antiferrodistortive SrTiO3, point defect Na(Sr), 1 in 8 / N12 (remark: doubtful: the moment doesn't fit the electron count, so bands are partly filled on this k-mesh) / calculated largest Eg near the Fermi energy: 1.811 eV / calculated electronic gap between occupied and empty levels: 0.000 eV; vs expt.: undoped SrTiO3 (perovskite, I4/mcm): band gap = 3.26 eV (single crystal, 3 K, optical absorption)
tetragonal calcium lanthanum nitride CaLa4N4 (I4/m), (100) surface plane, 8.2 Å film / DFT-r2SCAN / density of electronic states g(E) within roughly 0.2 eV on either side of the Fermi level: 0.386 states/eV per atom
wolframite-type NiMoO4, point defect Ti(Mo), 1 in 8 / r2SCAN+rVV10 (remark: not the ground state) / calculated largest Eg near the Fermi energy: 0.675 eV / calculated electronic gap between occupied and empty levels: 0.142 eV; vs expt.: undoped NiMoO4 (P2/c): band gap = 1.7 eV (polycrystal, 295 K, optical reflectance edge)
orthorhombic barium strontium germanide BaSrGe2 (Pmc21) / PET-MAD-S 1.6 (machine-learned potential) / incompressibility: 38 GPa
L12 TiCo3 (Pm-3m) / r2SCAN+rVV10 (remark: doubtful) / calculated energy gap: 0.0 eV
beta-SrHN, (010) surface plane, 9.7 Å film / SG4 / ionization energy: 2.6 eV
Fr2TlAlF6 (Fm-3m), (110) surface, 9.6 Å film / DFT-HSE06 / ionization energy: 7.4 eV
hexagonal GeSb4Te7 / EV93 / calculated largest Eg near the Fermi energy: 0.374 eV / calculated electronic gap between occupied and empty levels: 0.374 eV; vs expt.: GeSb4Te7 (amorphous): optical gap = 0.5 eV (film, optical transmission)
tetragonal calcium scandium platinum phosphide Ca2ScPt7P3 (I-4m2) / DFT (LDA) / density of electronic states g(E) within roughly 0.4 eV on either side of the Fermi level: 0.324 states/eV per atom
trigonal titanium manganese oxide TiMn2O6 (P-31m) / DFT-PBEsol (remark: not the ground state) / orientationally averaged effective hole mass (harmonic average): 1.245 m0 / polycrystalline shear modulus in the Voigt-Reuss-Hill approximation: 132.1 GPa / E_VRH: 335.4 GPa / elastic stiffness coefficient c11: 433.7 GPa / elastic stiffness coefficient c12: 169.4 GPa / elastic stiffness coefficient c13: 170.5 GPa
rhombohedral CsSr2O6I (R3) / DFT-r2SCAN / elastic stiffness coefficient c44: 20.35 GPa / νH: 0.348 / vL (polycrystal): 4.365 km/s / shear sound speed (polycrystalline): 2.110 km/s / elastic Debye temperature θD: 269.1 K
SrLaAgSe3 (P21/m), (100) surface, 15.3 Å film / HISS+SOC / calculated energy gap: 2.3 eV
tetragonal Y2VAsO8 (I-4m2), (100) surface plane, 10.6 Å film / DFT-PBEsol / calculated minimum direct band gap: 3.286 eV
monoclinic ScSbO4 (P21/c), (001) surface plane, 7.9 Å film / DFT-r2SCAN / conduction band minimum below the vacuum level: 4.4 eV
tetragonal LaCoGeN (P4/nmm) / MACE-MPA-0 (machine-learned potential) / lowest optical phonon frequency at Γ (imaginary shown as negative): 80.17 cm-1
FrLuSe2 (R-3m), (11-20) surface, 6.2 Å film / mBEEF / conduction band minimum below the vacuum level: 2.2 eV
IrB3 (P-6m2), neutral B vacancy (6-fold site), 72-atom cell, Ir-rich / PET-OMat-S (machine-learned potential) / energy of formation: 0.8 eV
tetragonal zirconium niobium copper silicide ZrNbCu2Si4 (P4mm), point defect Ta(Zr), 1 in 4 / TM / density of electronic states g(E) within roughly 0.4 eV on either side of the Fermi level: 0.210 states/eV per atom
trigonal scandium indium aluminum nitride Sc2In3AlN6 (P31m), point defect O(N) (next to 3 In and 1 Sc), 16.7% O / DFT-HSE06 / calculated largest Eg near the Fermi energy: 1.617 eV / calculated electronic gap between occupied and empty levels: 0.000 eV
trigonal barium platinum bismuth oxide BaPtBiO6 (P312) / DFT-r2SCAN / cell length a: 5.447 angstrom / c: 5.763 angstrom
tetragonal titanium nickel germanide Ti4NiGe3 (I4/mcm) / DFT-HSE06 / calculated energy gap: 0.0 eV
monoclinic vanadium molybdenum niobium sulfide VMo2NbS8 (Cm), point defect Vac(S)⁰ (site 8 of 8), 24-atom cell / DFT-PBEsol / density of electronic states g(E) within roughly 0.4 eV on either side of the Fermi level: 0.461 states/eV per atom
rhombohedral MgZn4S3Te2 (R3m) / DFT (LDA) (remark: doubtful: the gap is so narrow that the bands may be inverted) / conduction-band effective mass: 0.12 m0
orthorhombic Sc8AsPS4 (Amm2) / BEEF-vdW (remark: doubtful: it includes the strain energy of another functional's geometry) / E_mix (ref. Sc4AsS2 and Sc4PS2, both Cmcm): -1.805 meV atom⁻¹
trigonal barium calcium phosphide BaCa2P2 (P-3m1) / DFT-PBEsol (remark: doubtful: it relaxed to a cell whose proportions differ from the given one's by over 8%) / incompressibility: 43 GPa
monoclinic tin hafnium zirconium sulfide Sn4HfZr3S12 (Pm) / DFT-r2SCAN / orientationally averaged effective hole mass (harmonic average): 0.691 m0 / E_mix (ref. SnZrS3 and SnHfS3, both Pnma): 0.215 meV atom⁻¹
MoRhPt (I4mm), (110) surface, 3.9 Å film / DFT-HSE06 / density of electronic states g(E) within roughly 0.2 eV on either side of the Fermi level: 0.520 states/eV per atom
hexagonal Al3As2Sb (P63mc) / DFT-r2SCAN / orientationally averaged effective hole mass (harmonic average): 0.277 m0
monoclinic intermetallic Ni3Cu4 (C2/m), (100) surface plane, 5.4 Å film / DFT-r2SCAN / mean nearest-neighbour (NN) spacing: 2.357 angstrom / distance between the top and bottom atomic planes of the slab: 4.468 angstrom / shortest nearest-neighbor distance: 2.268 angstrom
orthorhombic GeSi3C3Sn (Amm2), point defect N(C) (4-fold site), 1 in 12 / DFT-r2SCAN / energy of substitution: -1.4 eV
orthorhombic barium gold germanide BaAuGe2 (Cmcm) / DFT-PBEsol / calculated energy gap: 0.0 eV
tetragonal vanadium telluride V2Te (P4/nmm), point defect N(Te), 1 in 8 / r2SCAN+SOC / density of electronic states g(E) within roughly 0.4 eV on either side of the Fermi level: 0.737 states/eV per atom